First-principles data

With DFT (r2SCAN), we obtain for Rb$_{3}$Sb$_{7}$ (P6$_{3}$) a net moment of 0.00 μB/atom.
With r²SCAN+rVV10, we obtain for Bi$_{4}$S$_{3}$Se$_{3}$ (P2$_{1}$/m) an energy of formation of -0.44 eV/atom.
Calculations on ZrBeSi (P63/mmc) with DFT-PBE yield a density of 4.87 g/cm³, an energy above competing phases of -98 meV/atom, a cohesive energy of 5.58 eV/atom and a states at Fermi level of 0.14 per eV per atom. As measured, it has a density of 4.95 g/cm³ (filled NiAs type, X-ray diffraction).
Calculations on CrOs$_{4}$ (P6$_{3}$/mmc) with DFT (r2SCAN) yield a density of 19.46 g/cm³, an energy above competing phases of 78 meV/atom, a cohesive energy of 7.12 eV/atom and a states at Fermi level of 0.68 per eV per atom.
Calculations on Sc2MoB4 (Imm2) with DFT (r2SCAN) yield a density of 5.04 g/cm³, an energy above competing phases of 67 meV/atom, a cohesive energy of 6.20 eV/atom and a states at Fermi level of 0.28 per eV per atom.
Calculations on Bi$_{4}$SnTe$_{7}$ (P$\bar{3}$m1) with hybrid DFT (HSE06) yield a computed band gap of 0.64 eV.
Calculations on F$_{4}$FeMn$_{3}$O$_{4}$ (C2) with r²SCAN+U yield a volume of 10.8 Å³/atom.
With hybrid DFT (HSE06), we obtain for antiperovskite lithium oxide chloride a volume of 11.4 Å³/atom.
Calculations on Li3Ni2Cr3S8 (P-3m1) with r²SCAN+rVV10 yield a largest atomic moment of 2.75 μB and a magnetisation of 0.44 T.
Calculations on Ba$_{3}$O$_{12}$Os$_{2}$Zr$_{2}$ (Pn$\bar{3}$m) with DFT (r2SCAN) yield a net moment of 0.00 μB/atom.
With DFT-PBE, we obtain for Bi$_{2}$CaO$_{6}$ (P$\bar{3}$1m) a density of 6.66 g/cm³, an energy above competing phases of 25 meV/atom and a cohesive energy of 4.19 eV/atom.
With r²SCAN+rVV10, we obtain for CsF$_{3}$OV (P4bm) an energy of formation of -3.10 eV/atom.
Calculations on HfIKO$_{6}$ (P312) with DFT (r2SCAN) yield a volume of 16.2 Å³/atom.
With DFT (r2SCAN), we obtain for TiCo2Al5 (I4/mmm) a net moment of 0.00 μB/atom.
Calculations on AuBiGd$_{2}$O$_{6}$ (P$\bar{1}$) with DFT (r2SCAN) yield an energy of formation of -2.25 eV/atom.
With DFT-PBE, we obtain for Al4SiC4 (P63mc) a computed band gap of 1.10 eV. When Al4SiC4 (P63mc) is measured, the band gap is 2.4 eV (hexagonal, single crystal, UV-Vis-NIR transmittance).
With r²SCAN+rVV10, we obtain for actinium(III) fluoride (P6$_{3}$/mmc) a density of 7.88 g/cm³, an energy above competing phases of 13 meV/atom and a cohesive energy of 6.24 eV/atom. When AcF3 (P-3c1) is measured, the density is 7.88 g/cm³ (printed as specific gravity).
With r²SCAN+rVV10, we obtain for AsCsMn$_{2}$S (I4mm) a net moment of 0.00 μB/atom.
With DFT (r2SCAN), we obtain for FeK$_{2}$P$_{2}$ (Ibam) a net moment of 0.00 μB/atom.
Calculations on As$_{3}$V$_{5}$ (Pnma) (no spin) with r²SCAN+rVV10 yield a computed band gap of 0.00 eV.
With DFT (r2SCAN), we obtain for Li13Pd3 (C2/m) a volume of 15.6 Å³/atom.
Calculations on MnCrTcO6 (P42nm) with r²SCAN+U yield a net moment of 0.00 μB/atom.
With DFT (r2SCAN), we obtain for ThFeCo2Ni2 (Cmmm) a largest atomic moment of 2.83 μB, a magnetisation of 0.00 T, a size of the spin polarisation at Fermi level of 0.0 % and a lead of parallel spins over the best other order of -7.9 meV per magnetic atom.
With r²SCAN+rVV10, we obtain for BiGaSe$_{2}$ (R$\bar{3}$m) a density of 7.03 g/cm³, an energy above competing phases of 203 meV/atom, a cohesive energy of 3.09 eV/atom and a states at Fermi level of 0.01 per eV per atom.
With r²SCAN+rVV10, we obtain for Ca5Sn3 (P63/mcm) a net moment of 0.00 μB/atom.
Calculations on CoCsF$_{3}$ (R$\bar{3}$m) with r²SCAN+U yield a density of 4.96 g/cm³ and an energy above competing phases of -23 meV/atom.
Calculations on GaPd$_{2}$ (Pnma) with DFT-PBE yield a net moment of 0.00 μB/atom.
With r²SCAN+rVV10, we obtain for TlTe2 (Immm) an energy of formation of -0.15 eV/atom.
Calculations on MoTaTi$_{2}$ (F$\bar{4}$3m) with r²SCAN+rVV10 yield a density of 9.26 g/cm³, a cohesive energy of 6.08 eV/atom and a states at Fermi level of 0.98 per eV per atom.
With DFT (r2SCAN), we obtain for SrIr2Sb2 (I4/mmm) a net moment of 0.00 μB/atom.
Calculations on NiO$_{6}$Si$_{2}$Sr (I4) with r²SCAN+U yield a computed band gap of 3.51 eV.
With r²SCAN+U, we obtain for Mn2O3(OH) (P2_1, monoclinic) a net moment of 1.00 μB/atom.